Calculations on a crystal of MoS2 with niobium doping of 10^19.5 per cm³, thermally annealed at 425 °C following 1000 °C growth at anion share 0.3 under hydrogen at 10^−3.5 bar with VASP (PBEsol) (remark: hydrogen from H2 or its compound with the anion, whichever gives it the lower chemical potential; in holes, at the solubility limit) yield a log10 of the doping limit per cm³ of 20.58.
Calculations on NiZrSb in Pnma with DFT (r2SCAN) yield a formation energy of -0.69 eV/atom.
With r2SCAN+rVV10, we obtain for delta-InNi in Pm-3m a volume of 14.9 Å³/atom.
With DFT (r2SCAN), we obtain for Ir3Zr5B in P6_3/mcm (NM calculation) a formation energy of -0.74 eV/atom.
Calculations on MgLi2GeO4 in Pmn2_1 (gap: HSE06, wavelength: 589, thickness: 500) with r2SCAN with independent particles and HSE06's gap, at 589 nm yield a refractive index at 589 nm, if that lies below the direct gap of 1.67 and a birefringence at 589 nm, if that lies below the direct gap of 0.007.
With DFT (r2SCAN), we obtain for Li2O in Fm-3m a volume of 8.0 Å³/atom. As measured, Li2O (Fm-3m) has a volume of 8.23 Å³/atom (diffraction).
With our DFT code (LDA), we obtain for Ge(111)–CF3 (ε = −0.5%) a grafting energy of 0.796 eV per site, an ionisation potential of 5.73 eV and an electron affinity of 5.73 eV.
Calculations on the (02-21) surface of MgBaSbH in P3m1 with r2SCAN+rVV10 (remark: may be polar) yield a surface energy of 0.74 J/m2.
With DFT (r2SCAN), we obtain for LaIrSi3 in I4mm a volume of 18.1 Å³/atom. Experiment gives it a volume of 17.99 Å³/atom (diffraction).
With Quantum ESPRESSO (PBE), we obtain for a 10 um, 5E16/cm3 doped 3C-BN drift region a breakdown voltage of 1020 V, a field at which electrons ionise 10⁴ times per cm of 7.22 MV/cm and a holes' ionisation threshold of 6.37 eV.
Calculations on chalcopyrite AlCuTe2 with DFT (r2SCAN) yield a volume of 27.4 Å³/atom.
With HSE (33% exact exchange) defect energies in mass action, we obtain for GaP, doped with 10^17.1 cm⁻³ Be, grown at 750 °C with anion share 0.4 a log10 of the holes per cm³ of 17.07 and a supersaturation of -0.674 eV.
With DFT (r2SCAN), we obtain for Hg2YLu in Fm-3m a net magnetic moment of 0.00 μB/atom.
With DFT (r2SCAN), we obtain for NiBe3Al2 in R-3m a formation energy of -0.30 eV/atom.
Calculations on CuBa2O2I in R-3m with the study of doping limits (r2SCAN+rVV10, against HSE06's band edges) yield a p-type doping limit above the valence-band top of 0.39 eV and a n-type doping limit below the conduction-band bottom of 1.03 eV.
With PBEsol+DMFT at 600 K, we obtain for CoSr2O4 in I4/mmm (double counting: following, kelvin: 600) a magnetic ions' share of the states at the poorer edge of the gap by DMFT, taken as 0 if there is no gap or a wide band sets it of 0.0 %.
With r2SCAN+rVV10, we obtain for TlYO8N2 in P2/c a formation energy of -1.19 eV/atom.
Calculations on 100 nm of Ge with 1×10²⁰ cm⁻³ P on 1×10¹⁷ cm⁻³ Ga, after 825 s at 680 °C with r2SCAN solubilities by mass action, with pair-diffusion equations yield an active dopant at the surface of 4.13 10¹⁹ cm⁻³.
Calculations on RbMgCl3 in P63/mmc with a hybrid's calculation of manganese's light (HSE06 ΔSCF on r2SCAN+U's structure, scaled to measurement) yield an energy of Mn²⁺'s emission of 1.80 eV.
Calculations on interstitial H in AgTe3I in Pmna with the study of a defect (r2SCAN+rVV10, against HSE06's band edges) yield a defect's formation energy in mid-gap, under the growth that favours it of 1.85 eV.
Calculations on H–Si(NH)–O–Si(O)–H dimers at +2% strain with DFT (PBE) yield a strain and crowding energy of 1.48 eV per dimer.
With r2SCAN+D4, we obtain for Bi2ZnTiO6 in I4mm a net magnetic moment of 0.00 μB/atom.
Calculations on SbO5As in C2/c with r2SCAN+rVV10 yield a hole mass in the heaviest direction of 8.95 mₑ, a holes' distance to the next band at their edge of 0.29 eV, an electrons' least distance to the next band, among the states near their edge of 2.36 eV, a holes' least distance to the next band, among the states near their edge of 0.11 eV, a distance from the electrons' edge to the other spin's of 0.00 eV and a distance from the holes' edge to the other spin's of 0.00 eV.
Calculations on Y2Ba3O5Se in Pmm2 with DFT (r2SCAN) yield a calculated band gap of 3.17 eV.
With DFT (r2SCAN), we obtain for TlCo2Er2 in Cmmm a volume of 20.4 Å³/atom.
With our DFT code (r2SCAN), we obtain for 4H-SiC, doped with 10^18.3 cm⁻³ Al, grown at 1700 °C with anion share 1 and 10^−1 bar of hydrogen, annealed at 1200 °C (remark: hydrogen from H2 or its compound with the anion, whichever gives it the lower chemical potential) a log10 of the holes per cm³ of 17.67 and a supersaturation of -1.34 eV.
Calculations on the (100) surface of Ni2IrZn2 in C2/m with DFT (r2SCAN) (remark: on the first side of (100), C next to Ir, H to Ir and Ni) yield an energy of CH4's fragments side by side in r2SCAN of -0.19 eV.
With DFT (r2SCAN), we obtain for Pt2Na4B in I4/mmm a formation energy of -0.19 eV/atom.
With r2SCAN+D4, we obtain for ThTeF2 in Pmmn a net magnetic moment of 0.00 μB/atom.
With our DFT code (PBEsol), we obtain for Si: the Si(001) surface with 1 C, 1 Ge and 1 H added, structure f5deb3 an energy from the start of -0.34 eV.
With DFT (PBE), we obtain for the (110) surface of Pt7Li in Fm-3m a surface energy of 1.75 J/m2.
Calculations on SnS, doped with 10^19 cm⁻³ Tl, grown at 450 °C with anion share 0.5 with VASP (PBEsol with hybrid band edges) yield a log10 of the holes per cm³ of 19.00 and a log10 of the compensating charge per cm³ of 14.04.